DFT (PBEsol) predicts that Au2CuIn3Sn6 [P3m1] (+1.6% biaxial strain in the (0001) plane) has a density of states within about 0.4 eV of the Fermi level of 0.449 states/eV per atom and a mean in-plane stress, positive in tension of 1.392 GPa. DFT (PBE) gives polar orthorhombic zirconium dioxide ((100) plane strained biaxially by +3%) a volume of 12 Å³ per atom. In experiments on unstrained ZrO2 (Pca21), the volume is 11.28 Å³/atom (diffraction). PBE+D3(BJ) predicts that kesterite CZTSe [I-4, #82] ((001) plane strained biaxially by -1.2%) has a volume of 23 Å³ per atom. As measured, unstrained Cu2ZnSnSe4 (I-42m) has a volume of 22.93 Å³/atom (diffraction). DFT (PBEsol) predicts that RhPt [P4/mmm, #123] (biaxially strained by +1.6% in the (110) plane, cell otherwise fixed) has a mean distance to the nearest neighbour of 2.742 Å, a shortest distance from Rh to its first shell of neighbours of 2.742 Å and a longest distance from Rh to its first shell of neighbours of 2.763 Å. HSE06@PBE predicts that In3Al3PAs5 [Cm] (-1.5% uniaxial strain along [001]) has a theoretical smallest direct gap of 1.482 eV. DFT (PBE) gives Ba2TiTaO6 [P4/mmm, #123] a formation energy of -3.1 eV per atom. DFT-LDA predicts that ordered AlP0.25As0.5Sb0.25 [R3m, #160] has a formation energy of -0.4 eV per atom. CHGNet 0.3.0 (machine-learned potential) gives BaZrNi10 [P6/mmm, #191] (biaxially strained by +2% in the (0001) plane, cell otherwise fixed) an energy relative to the unstrained cell of 11.47 meV/atom and a mean in-plane stress, positive in tension of 6.308 GPa. DFT (PBE) predicts that KLiBi2O6 [R32] has a formation energy of -1.1 eV per atom. PET-MAD-S 1.6+D3(BJ) (machine-learned potential) gives TiSnS4 [P-3m1, #164] ((0001) plane strained biaxially by +1.6%) a volume of 22 Å³ per atom. DFT (PBEsol) predicts that Zr5Sn3Se [P63/mcm, #193] ((0001) plane strained biaxially by +1.6%) has a volume of 21 Å³ per atom. PET-MAD-S 1.6 (machine-learned potential) predicts that Pb6C5Ge [P3m1, #156] (remark: doubtful: it includes the strain energy of another functional's geometry) has a formation energy of 1.3 eV per atom. rigid-ion Morse (force field) predicts that ordered Ba0.5Ca0.5SnO3 [P4/mmm, #123] (remark: without LO-TO splitting) has a highest zone-center phonon frequency of 790 cm⁻¹. DFT (PBE) predicts that D0a MoNi3 (sheared by +2.25% between the [010] and [001] axes) has a density of states within about 0.2 eV of the Fermi level of 0.786 states/eV per atom. r2SCAN meta-GGA gives InGa2P3 [Cm, #8] (uniaxially strained by +1.5% along [100]) a mean electron effective mass of 0.39 electron masses. DFT (PBEsol) gives Al2B2N3Sb [P3m1, #156] a density of states within about 0.2 eV of the Fermi level of 0.201 states/eV per atom.